Simulation summary

Compound; Symmetry; measured; Theory; Mean atomic volume [A^3/atom]
BaCaF4; Cmc21; -; r2SCAN; 17.6
beta-barium tetraborate; -; -; r2SCAN; 8.9
RhZn7; Fm-3m; -; r2SCAN; 13.7
lanthanum scandate (LaScO₃); Imma; LaScO3 (Pnma): volume 13.31 Å³/atom (diffraction); r2SCAN+rVV10; 13.2
Ti₃Se; Cmcm; -; r2SCAN; 16.3
Ca₃(BO₃)As; P6₃/mmc; -; r2SCAN; 16.9
FeB-type lanthanum monosilicide; -; volume 25.16 Å³/atom (diffraction); r2SCAN; 25.9
KLiBeH₄; P6₃; -; r2SCAN; 12.3
α-germanium telluride; R3m; GeTe (Fm-3m): volume 27.27 Å³/atom (diffraction); rev-vdW-DF2; 27.6
Na₂PtSe₂; Cmc2₁; -; HSE06+D3; 20.8
NaGaTe2; I4/mcm; -; r2SCAN+rVV10; 28.4
Ba₄Nb₂O₉; P6₃/m; -; r2SCAN; 17.7